DFT results

[GGA-PBE] InGaSe2 [R3m, #160], freestanding sheet, 3L: calculated smallest direct gap = 0.827 eV
[HSE06 hybrid DFT] InSe (indium(II) selenide) [R3m, #160]: calculated smallest direct gap = 1.056 eV [experiment: smallest direct gap = 1.35 eV (rhombohedral)]
[r2SCAN meta-GGA] YSc2N3 [P-3m1, #164]: calculated smallest direct gap = 1.077 eV
[HSE06 hybrid DFT] CuTaS3 [Pnma, #62], (001) facet, 5.8 Å thick film: calculated smallest direct gap = 1.294 eV [experiment: CuTaS3 (Pnma): optical gap = 1.0 eV (roughly, at an unstated temperature, by diffuse reflectance, on a powder)]
[DFT-LDA] CaC2-II [C2/c]: calculated smallest direct gap = 2.525 eV
[PBE0@PBE] HfNbNO3 [P21], (100) surface, 5.0 Å film: calculated smallest direct gap = 4.716 eV
[HSE06 hybrid DFT] rocksalt magnesium selenide [Fm-3m, #225]: calculated smallest direct gap = 3.405 eV [experiment: MgSe (zinc blende, F-43m): band gap = 4.05 eV (300 K)]
[HSEsol] WTeO6 [R-3, #148], (10-10) facet, 4.4 Å thick film: calculated smallest direct gap = 2.549 eV
[DFT-LDA] skippenite (Bi2Se2Te) [R-3m]: calculated smallest direct gap = 0.401 eV [experiment: Bi2Se2Te (alloy, R-3m): band gap = 0.25 eV (ARPES at 10-80 K)]
[vdW-DF-C09] Ag4BrClI2 [I4mm, #107], freestanding sheet, 1-layer: calculated smallest direct gap = 1.956 eV
[HSE06 hybrid DFT] Ba2S3 [I4_1md, #109], (110) facet, 6.2 Å thick film: calculated smallest direct gap = 2.704 eV
[PBEsol+D3(BJ)] B2Te5 [I4/m, #87], (100) facet, 7.6 Å thick film: calculated smallest direct gap = 0.873 eV
[rSCAN] wurtzite AlN [P63mc], (10-10) surface, 16.2 Å film: calculated smallest direct gap = 3.347 eV [experiment: bulk AlN (wurtzite, P63mc): band gap = 6.2 eV (300 K, direct)]
[optB88-vdW] WMo2S6 [Cm, #8]: calculated smallest direct gap = 1.324 eV
[HSE06 hybrid DFT] TiSiC2 [P3m1, #156], (11-20) facet, 8.1 Å thick film: calculated smallest direct gap = 1.899 eV
[HSE06@PBE] HfZrO4 (hafnium zirconate) [I4_1/a, #88], (110) facet, 3.5 Å thick film: calculated smallest direct gap = 5.642 eV
[HSE06@PBE] BiSbSTe2 [R3m, #160]: calculated smallest direct gap = 0.152 eV
[HSE06@PBE] sphalerite (zinc(II) sulfide), (110) facet, 15.4 Å thick film: calculated smallest direct gap = 3.477 eV [experiment: bulk ZnS (F-43m): band gap = 3.7 eV (295 K, optical transmission)]
[HSE06@PBE] Cd2SeTe [P3m1, #156], (11-20) facet, 8.9 Å thick film: calculated smallest direct gap = 2.235 eV
[DFT-LDA] CdI2-type hafnium(IV) selenide (remark: doubtful: the gap is so narrow that the bands may be crossed or inverted): calculated smallest direct gap = 1.236 eV [experiment: smallest direct gap = 2.02 eV (1T, reflectivity)]
[PBE0@PBE] CdCl2 (cadmium(II) chloride) [P-4m2, #115], freestanding sheet, 3L (remark: doubtful: the cell may not be fully relaxed): calculated smallest direct gap = 5.344 eV [experiment: bulk CdCl2 (R-3m): band gap = 6.4 eV (single crystal, near-normal-incidence reflectance)]
[DFT-LDA] RbBr [Pm-3m]: calculated smallest direct gap = 4.272 eV [experiment: RbBr (rocksalt, Fm-3m): band gap = 7.4 eV]
[PBE0@PBE] zinc-blende CdTe [F-43m], (110) surface, 7.0 Å film: calculated smallest direct gap = 2.849 eV [experiment: bulk CdTe (F-43m): band gap = 1.47 eV (direct)]
[GGA-PBEsol] Al6AsP2Sb3 [Cm, #8], (010) facet, 12.4 Å thick film: calculated smallest direct gap = 1.056 eV
[PBE0@PBE] Ge2CO2 [I-4m2], sheet, 1 layer: calculated smallest direct gap = 3.864 eV
[HSE06@PBE] YNbN2S [P-6m2, #187]: calculated smallest direct gap = 1.440 eV
[GGA-PBEsol] Pb2ZrTiO6 (lead zirconate titanate 50/50) [Amm2, #38], (010) facet, 8.0 Å thick film: calculated smallest direct gap = 2.788 eV
[HSE06@PBE] W2SSe3 [C2/m], sheet, 2 layers: calculated smallest direct gap = 1.845 eV
[HSE06@PBE] Ga2AlP2As [P3m1], (11-20) surface, 3.9 Å film: calculated smallest direct gap = 2.733 eV
[HSE06@PBE] B3P2Sb [P3m1, #156]: calculated smallest direct gap = 2.220 eV
[optB86b-vdW] Sn2SeTe [P2_1/m, #11], freestanding sheet, 1-layer: calculated smallest direct gap = 0.964 eV
[rVV10] ZnCd3Se4 [I-42m, #121]: calculated smallest direct gap = 0.536 eV